Calculated properties

1. Pb3SSeTe (P3m1): DFT (r2SCAN) (remark: doubtful: it includes the strain energy of another functional's geometry) ΔHf -0.62 eV atom⁻¹
2. rock-salt ZrC (Fm-3m), (001) surface, 14.0 Å film: DFT (PBE) density of states within about 0.2 eV of the Fermi energy 0.132 states/eV per atom
3. SnSiGe2 (P3m1), neutral point defect V_Ge (next to 3 Ge and 1 Sn), supercell of 36 atoms: DFT (PBEsol) density of states within about 0.4 eV of the Fermi energy 0.183 states/eV per atom
4. TiCrSb2 (P-3m1): PET-OMat-S (machine-learned potential) bulk elastic modulus 77 GPa
5. AlB2-type titanium diboride: DFT (PBEsol) density of states within about 0.2 eV of the Fermi energy 0.126 states/eV per atom
6. MgZnTe2 (R3m): SevenNet-0 (machine-learned potential) ΔHf -0.69 eV atom⁻¹
7. Li2TaNbO6 (R3), neutral point defect V_Ta, 40-site supercell, all Δμ = 0 relative to the elemental phases: DFT (PBE) (remark: doubtful: it includes the strain energy of another functional's geometry) formation enthalpy 17.73 eV
8. niobium (Nb): EAM (force field) volume 18.1 Å³/atom [lab value: volume 17.98 Å³/atom (diffraction)]
9. face-centered cubic indium: PET-OMAD-S (machine-learned potential) volume 25.6 Å³/atom [lab value: In (I4/mmm): volume 26.14 Å³/atom (diffraction)]
10. vacancy-ordered double perovskite Cs2SnCl6 (Fm-3m), (111) surface, 6.2 Å film: PBEsol+D3(BJ) (remark: doubtful: it includes the strain energy of another functional's geometry) surface energy 0.18 J m⁻²
11. Cs2BrCl (R-3m): MACE-MPA-0 (machine-learned potential) volume 46.5 Å³/atom
12. Bi3SbSeTe5 (Cm), atomically thin sheet, 3 ML: hybrid DFT (HSE06) (remark: doubtful) E_vac − E_CBM 4.31 eV